Within TM, MgCd2Te3 [Cmc21] is found to have a mean atomic volume of 34.0 Å^3/atom.
Ag1 Au1 Bi4 [P4/mmm] was studied in PET-OMAD-S (machine-learned potential), where its mean atomic volume equals 28.2 Å^3/atom.
In2 Pt1 [Fm-3m] (-1.2% equibiaxial strain in (111)) was studied in DFT (PBEsol), where its mean atomic volume equals 21.4 Å^3/atom. In the lab, unstrained In2 Pt1 (Fm-3m) shows a volume of 21.48 Å³/atom (diffraction).
Within r²SCAN0, Al1 Li1 Te2 [I-42d] is found to have a mean atomic volume of 29.8 Å^3/atom.
Within DFT (r2SCAN), Rb2HfCl6 [R-3] is found to have a mean atomic volume of 29.4 Å^3/atom.
Within DFT (PBEsol), Cs4Au2SbP [Amm2] is found to have a mean atomic volume of 37.0 Å^3/atom.
Within DFT-LDA, C1 Ge4 Sn1 [P3m1] is found to have a mean atomic volume of 20.7 Å^3/atom.
As3 B2 In4 Sb3 [P3m1] was studied in PET-OMat-S (machine-learned potential), where its mean atomic volume equals 27.3 Å^3/atom.